InSe, 2D form, biaxially strained in plane by +1.5% by GGA-PBE => CBM effective mass 0.18 m₀
AlFeP2S6, 2D form, uniaxial ε = +2.4% along the shortest lattice translation by GGA-PBEsol => mean distance to the closest neighbouring atom 2.146 angstrom, height difference Δz between the highest and lowest atoms 2.998 angstrom, minimum distance from Fe to its nearest neighbors 2.446 angstrom, longest center-to-vertex distance in the Fe coordination polyhedron 2.485 angstrom, in-plane transverse strain -0.689 %
Zr6NiZn [Pm-3], ε_[111] = +1.6%, uniaxial by GGA-PBEsol => cell volume per atom 19 Å³/atom
tausonite (SrTiO3), +2.4% biaxial strain in (110), no Poisson relaxation by GW (G0W0@PBE) => calculated lowest direct bandgap 3.417 eV [experiment: unstrained SrTiO3 (cubic perovskite, Pm-3m): smallest direct gap 3.77 eV (single crystal, 300 K, spectroscopic ellipsometry)]